Within HSEsol, rhombohedral trizirconium tetranitride (R$\bar{3}$m, No. 166) is found to have a calculated band gap of 1.86 eV. When Zr3N4 (phase not stated) is measured, the band gap is 2.2 eV (approximate value).

Within r²SCANh, orthorhombic ordered Ge$_{0.5}$Si$_{0.5}$O$_2$ (Cmmm, No. 65) (ε$_{biax}$ = +2% in the (001) plane) is found to have a calculated band gap of 4.72 eV.

rhombohedral AgBiO$_2$ (R$\bar{3}$m, No. 166) was studied in PBEsol, where its calculated band gap equals 0.79 eV.

cubic beryllium monoxide (F$\bar{4}$3m, No. 216) (pressure: 8 GPa) was studied in B3PW91, where its calculated band gap equals 9.07 eV. Experiment gives BeO (P63mc) at ambient pressure a band gap of 10.4 eV.

tetragonal RbIn$_4$I$_5$ (I4/m, No. 87) (ε$_{biax}$ = +2.25% in the (001) plane, all other strains zero) was studied in HSE06, where its calculated band gap equals 2.57 eV.

Within rVV10, tetragonal TiSi$_5$Mo$_2$Ru$_4$ (I4/mmm, No. 139) is found to have a calculated band gap of 0.00 eV.

tetragonal Hf$_4$AgGa (I422, No. 97) was studied in HSE06, where its calculated band gap equals 0.00 eV.

Within LDA (VWN), cubic Rb$_2$LiMoF$_6$ (Fm$\bar{3}$m, No. 225) (fixed K$_2$LiMoF$_6$ cell) is found to have a calculated band gap of 1.42 eV.

rock-salt columbium carbide (Fm$\bar{3}$m, No. 225) (+1.5% [111] uniaxial strain) was studied in HSE06, where its calculated band gap equals 0.00 eV. Measurements on unstrained NbC (Fm-3m) find a band gap of 0 eV (a metal, no gap).

triclinic Cd$_2$MgZn$_3$S$_6$ (P1, No. 1) was studied in PBEsol, where its calculated band gap equals 1.78 eV.

orthorhombic TaIr$_5$ (Cmmm, No. 65) was studied in LDA (VWN), where its calculated band gap equals 0.00 eV.

Within HSE06, monoclinic MgCd$_2$Zn$_4$O$_7$ (Cm, No. 8) (ε$_{biax}$ = -0.5% in the (001) plane) is found to have a calculated band gap of 2.27 eV.

Within HSE06, TiRh2Al (P4/mmm) is found to have a calculated band gap of 0.00 eV.

trigonal Sn$_3$Se$_2$Te$_4$ (P$\bar{3}$m1, No. 164) was studied in rVV10, where its calculated band gap equals 0.00 eV.

Within SOGGA11-X, monoclinic MnHgCl$_2$ (C2/m, No. 12) (ε$_{biax}$ = +1.6% in the (010) plane) is found to have a calculated band gap of 3.56 eV.

Within r²SCAN0, rhombohedral CdInPS (R3m, No. 160) is found to have a calculated band gap of 2.55 eV.

Within HISS, monoclinic GaAl$_3$N$_3$P (Cm, No. 8) (ε$_{biax}$ = -1.5% in the (010) plane) is found to have a calculated band gap of 1.66 eV.

tetragonal Li$_2$MgSnSe$_4$ (I$\bar{4}$, No. 82) was studied in LDA, where its calculated band gap equals 1.75 eV. Experiment gives Li2MgSnSe4 (orthorhombic) a band gap of 2.62 eV.

Within TASK, tetragonal Y$_2$SiMoO$_8$ (I$\bar{4}$, No. 82) (ε$_{biax}$ = -1.2% in the (001) plane) is found to have a calculated band gap of 2.86 eV.

monoclinic ordered Cs$_2$CaTe$_{1.5}$S$_{0.5}$ (Cm, No. 8) (under +3% shear between [001] and [010]) was studied in HSE06, where its calculated band gap equals 3.00 eV.

Within BLYP, orthorhombic ordered In$_{0.2}$Al$_{0.8}$P$_{0.6}$As$_{0.4}$ (Imm2, No. 44) (ε$_{biax}$ = -2.4% in the (001) plane) is found to have a calculated band gap of 1.58 eV.

Within r2SCAN, orthorhombic CdHg$_2$Zn$_3$Se$_6$ (Pmm2, No. 25) is found to have a calculated band gap of 0.63 eV.

Within r2SCAN, tetragonal Rh$_5$Au (P4/mmm, No. 123) (fixed Pt$_5$Au cell) is found to have a calculated band gap of 0.00 eV.

WOBr3 (C2/m) (+1% uniaxial strain along [100]) was studied in vdW-DF-cx, where its calculated band gap equals 0.00 eV.

rhombohedral ordered Si$_{0.5}$Ge$_{0.5}$ (R$\bar{3}$m, No. 166) (ε$_{biax}$ = -0.75% in the (0001) plane) was studied in HSE06, where its calculated band gap equals 0.92 eV. Experimentally, Si0.5Ge0.5 (alloy, amorphous) has an optical gap of 1.43 eV (film, hydrogenated a-Si,Ge:H, about 50 at.% Ge, magnetron sputtered, Tauc plot).

Within AM05, orthorhombic MgPd$_2$Ga (Cmcm, No. 63) is found to have a calculated band gap of 0.00 eV.

Na4SeS3 (P3m1) was studied in PBEsol, where its calculated band gap equals 0.92 eV.

rhombohedral manganese(II) metasilicate (R$\bar{3}$, No. 148) (ε$_{biax}$ = -0.8% in the (0001) plane) was studied in HSE06, where its calculated band gap equals 5.33 eV.

Within BEEF-vdW, ZrNiSi (Imma) is found to have a calculated band gap of 0.00 eV.

CaHgO2 (R-3m) (+4.5% uniaxial strain along [11-20]) was studied in HSE06, where its calculated band gap equals 3.83 eV.

Within mBJ, orthorhombic ordered In$_{0.8}$Al$_{0.2}$N (Imm2, No. 44) (+2.4% [010] uniaxial strain, lateral dimensions fixed) is found to have a calculated band gap of 0.93 eV.

trigonal TiW$_2$O$_8$ (P$\bar{3}$m1, No. 164) was studied in HISS, where its calculated band gap equals 4.71 eV.